Computed values

Compound & Symmetry & Case & Theory & Result & measured \\
\hline
tantalum dioxybromide & No. 191 & - & DD-RSH-CAM with spin-orbit coupling & calculated DD-RSH-CAM Eg(min. direct) − Eg(fundamental) 0.00 eV & - \\
HgO₅Ti₂ & No. 2 & - & r²SCANh & formation energy per atom -2.56 eV atom⁻¹ & - \\
As₂Se₂SiZn₃ & No. 115 & temperature: 300, grain: 20 & DFT (r2SCAN) & r2SCAN BTE lattice thermal conductivity along c at room temperature 12.35 W m-1 K-1 & - \\
Ga₃O₁₂Rh₅ & No. 1 & - & hybrid DFT (HSE06) & calculated VBM–CBM gap 2.93 eV & - \\
HNSn₂Sr₆(111) slab & No. 225 & - & DFT (r2SCAN) & E_surf 0.65 J m-2 & - \\
AsKLiNa & No. 31 & - & DFT (r2SCAN) & average volume per atom 26.7 Å3/atom & - \\
IrNi₂Rh₂ & No. 12 & - & DFT-LDA & G-modulus 147 GPa; elastic modulus 382 GPa & - \\
N₄TaTi₄ & No. 87 & - & Eliashberg theory (on r²SCAN's linear response, with PBEsol's spin-orbit correction) & Sommerfeld coefficient γ (r2SCAN, SOC-corrected where applicable) 11.58 mJ/(mol K²); r2SCAN superconducting critical temperature from the anisotropic Eliashberg equations with any spin–orbit coupling (SOC) correction applied 2.1 K; λ 0.47; superconducting critical temperature Tc from the isotropic Eliashberg equations 1.6 K; intrinsic London penetration depth from r²SCAN, with any correction for spin-orbit coupling 72 nm; intrinsic coherence length ξ0 (r²SCAN, SOC-corrected where applicable) 205 nm & - \\
MgS₂Zn & No. 115 & - & G0W0 with spin-orbit coupling & calculated VBM–CBM gap 4.50 eV & - \\
trifluorosulfonium tetrafluoroborate & No. 160 & - & r²SCAN+rVV10 & average volume per atom 14.0 Å3/atom & (SF3)(BF4) (Pnma): volume = 13.77 Å³/atom (diffraction) \\
AgNi₄O₅ & No. 12 & - & DFT (r2SCAN) & formation energy per atom -0.91 eV atom⁻¹ & - \\
MnPd₃ & No. 194 & - & DFT (r2SCAN) & average volume per atom 15.0 Å3/atom & MnPd3 (I4/mmm): volume = 14.83 Å³/atom (diffraction) \\